crystal & symmetry & case & method & remark & result & lab value \\
\hline
monoclinic Cd2 In3 Ta1 Zn1 & C2/m, #12 & - & MACE-MPA-0 (machine-learned potential) & - & shear modulus (Hill average) 39.38 GPa; Young's modulus (Hill average) 101.0 GPa; Poisson's ratio (Hill average) 0.283; longitudinal speed of sound in a polycrystal 3.864 km/s; transverse speed of sound in a polycrystal 2.125 km/s; elastic Debye temperature 251.0 K & - \\
Ga8Te3Se5 & P3m1 & +4.5% biaxial strain in the (0001) plane & PET-MAD-S 1.6+D3(BJ) (machine-learned potential) & - & energy relative to the unstrained cell 31.69 meV/atom; mean in-plane stress, positive in tension 3.961 GPa & - \\
C10H6Cl2N2S2 & P-1 & at 2 GPa & optB88-vdW & - & electron effective mass 0.89 m_e & - \\
SrCu$_3$Ge$_4$O$_{12}$ & Im-3 & - & GGA-PBEsol & doubtful: two programs disagree under PBEsol & bulk modulus 211 GPa & - \\
GeBiSbSe$_4$ & - & free-standing 2D crystal & GGA-PBEsol & - & electron affinity 4.84 eV & - \\
LiGeBiSe$_3$ & P3m1 & - & rev-vdW-DF2 & without LO-TO splitting & highest zone-center phonon 243 cm-1 & - \\
GeIn$_2$Te$_4$ & I-4 & - & DFT-LDA & doubtful: it includes the strain energy of another functional's geometry & formation energy -0.08 eV/atom & - \\
K2NiPbO4 & P2/m & - & BEEF-vdW & - & largest spin moment on one atom 1.543 μB & - \\
Ti$_3$Ru & Fm-3m & - & PET-OMat-S (machine-learned potential) & - & elastic Debye temperature 272.5 K & - \\
Mn$_3$Co & P6$_3$/mmc & - & r²SCAN & - & density of states within about 0.2 eV of the Fermi level 1.109 states/eV per atom & - \\
Zn$_4$O$_3$S & I-42m & uniaxial strain ε = +0.8% along [110] & r²SCAN & - & computed smallest direct gap 1.304 eV & - \\
Pd$_3$In$_2$Sn$_3$ & R-3m & at 5 gigapascals & r²SCAN & - & lattice constant a 6.480 Å; lattice constant c 12.85 Å; density 9.652 g/cm³; mean distance to the nearest neighbour 2.843 Å; shortest distance from In to its first shell of neighbours 2.843 Å; longest distance from In to its first shell of neighbours 2.843 Å & - \\
ZrSnSi$_4$CGe$_5$ & R3 & - & MACE-MPA-0 (machine-learned potential) & doubtful: it relaxed to a cell whose proportions differ from the given one's by over 8% & formation energy 0.24 eV/atom & - \\
Ba3SSe2 & P-3m1 & +1% biaxial strain in the (11-20) plane & HSE & - & volume 35.6 Å³/atom & - \\
AuIn$_2$ & Pnma & - & GGA-PBEsol & - & volume 21.8 Å³/atom & AuIn2 (Fm-3m): volume 22.91 Å³/atom (diffraction) \\
GdCuSTe & R-3m & uniaxial strain ε = +0.5% along [0001] & GGA-PBEsol & - & hole mass (harmonic mean over directions) 0.532 m_e; largest spin moment on one atom 6.749 μB; energy relative to the unstrained cell 0.076 meV/atom; uniaxial stress, positive in tension 0.288 GPa & - \\